DFT results

Within B3LYP, ordered Sc0.5Ga0.5N (P3m1) ([11-20], [0001] shear strain component = +1.8%) is found to have a calculated E_g of 4.06 eV.

Y2O3 (R-3c) (-0.8% biaxial strain in the (11-20) plane) was studied in PBE0@PBE, where its calculated E_g equals 6.85 eV. Measurements on unstrained Y2O3 (Ia-3) find a band gap of 5.6 eV (approximate value).

Within HSEsol, Al2NP (P3m1) (at 4.5 GPa) is found to have a calculated E_g of 0.20 eV.

Sr2TiRuO6 (strontium titanium ruthenium oxide) (P4/mmm) (pressurized to 3 GPa) was studied in DFT (r2SCAN), where its calculated E_g equals 0.00 eV.

Within HSEsol, wurtzite magnesium telluride is found to have a calculated E_g of 3.17 eV. As measured, it has a band gap of 3.49 eV (β, wurtzite, direct).

Within DFT-PBE, LuBiSc2O6 (P4/mmm) (on the lattice of LuBiAl2O6) is found to have a calculated E_g of 1.27 eV.

ordered Sn0.25Ge0.75S (C2/m) (biaxial ε_∥ = -1%, (001) plane) was studied in DFT (LDA), where its calculated E_g equals 0.00 eV. In the lab, Sn0.25Ge0.75S (Pnma) shows a band gap of 1.4 eV (nanostructure, diffuse reflectance).

Within DFT-PBEsol, Ir2Ni2SiGe3 (Pm) (at 8 GPa) is found to have a calculated E_g of 0.00 eV.

ordered MoSe0.5S1.5 (P3m1) (biaxial ε_∥ = -0.8%, (0001) plane) was studied in HSE06@PBE, where its calculated E_g equals 1.30 eV. When MoSe0.5S1.5 (alloy, P63/mmc) is measured, the optical gap is 1.79 eV (1 layer, photoluminescence).

Within SCAN, ordered AlP0.8As0.2 (Imm2) is found to have a calculated E_g of 1.77 eV.

IrHf2NbO8 (iridium hafnium niobium oxide) (Cmm2) was studied in PBE0@PBE, where its calculated E_g equals 2.86 eV.

Within HSE06@PBE, monoclinic ZrO2 (P21/c) (+2% uniaxial strain along [010]) is found to have a calculated E_g of 5.61 eV. Measurements on unstrained ZrO2 (P21/c) find a band gap of 5.5 eV.

Within DFT (LDA), AlB3N2As2 (Pmm2) is found to have a calculated E_g of 0.30 eV.

CuInW2O8 (copper indium tungsten oxide) (C2/c) (+1% biaxial strain in (001), no Poisson relaxation) was studied in GLLB-SC, where its calculated E_g equals 1.78 eV.

ordered Hf0.5Zr0.5O2 (Cmmm) was studied in HSE06@PBE, where its calculated E_g equals 5.54 eV.

Nb2CAs MAX phase (P63/mmc) (biaxial ε_∥ = +0.75%, (0001) plane) was studied in DFT (r2SCAN), where its calculated E_g equals 0.00 eV. As measured, unstrained Nb2CAs (P63/mmc) has a band gap of 0 eV (a metal, no gap).

Within GW (G0W0@PBE), ordered Sc0.5In0.5N (P4/mmm) is found to have a calculated E_g of 0.89 eV.

Within DFT-PBE, mixed-valence perovskite CsAuCl3 is found to have a calculated E_g of 0.87 eV.

Within DFT-PBEsol, Ti2N2O (Cmc21) is found to have a calculated E_g of 2.05 eV.

α-gallium orthoarsenate was studied in DFT-PBE, where its calculated E_g equals 3.05 eV.

Lu2Si2O7 (lutetium disilicate) (C2/m) (lattice parameters set to Sc2Si2O7 values) was studied in B3LYP, where its calculated E_g equals 7.16 eV. When unstrained Lu2Si2O7 (C2/m) is measured, the optical gap is 7.15 eV (10 K, exciton peak in synchrotron VUV luminescence excitation).

Within DFT (LDA), VNbSe4 (P-6m2) (+1.6% biaxial strain in the (0001) plane) is found to have a calculated E_g of 0.00 eV.

Within DFT-PBE, La3YO6 (lanthanum yttrium oxide) (Pm) is found to have a calculated E_g of 3.83 eV.

ordered ZnS0.25Se0.375Te0.375 (Pm) was studied in PBE0@PBE, where its calculated E_g equals 2.04 eV.

Within hybrid DFT (HSE06), Ge4SSeTe2 (Pm) (-2.4% biaxial strain in the (001) plane) is found to have a calculated E_g of 0.34 eV.

Within hybrid DFT (HSE06), Mg2Cd4Se3Te3 (P3m1) is found to have a calculated E_g of 1.36 eV.

Within DFT (r2SCAN), intermetallic Ga2HgSn (Cm) is found to have a calculated E_g of 0.00 eV.

Within DFT-PBE, NbO2 (niobium(IV) oxide) (C2/m) (biaxial ε_∥ = +1.5%, (001) plane) is found to have a calculated E_g of 0.00 eV. In experiments on unstrained NbO2 (I41/a), the band gap is 0.88 eV.

Within DFT-PBEsol, InAlAsSb (Pm) (on the lattice of GaAlAsSb) (remark: doubtful: the gap is so narrow that the bands may be crossed or inverted) is found to have a calculated E_g of 0.07 eV.

Within GW (G0W0@LDA), wurtzite aluminium antimonide (P63mc) (biaxial ε_∥ = -1.2%, (0001) plane) is found to have a calculated E_g of 1.36 eV. Experimentally, unstrained AlSb (zincblende, F-43m) has a band gap of 1.65 eV.

Within PBE+rVV10L, TaNb3Te8 (P3m1) is found to have a calculated E_g of 0.00 eV.

Within DFT-PBE, WSSe (P-6m2) is found to have a calculated E_g of 0.57 eV. As measured, WSSe (P3m1) has an optical gap of 1.84 eV (film, 1 layer, photoluminescence band centre).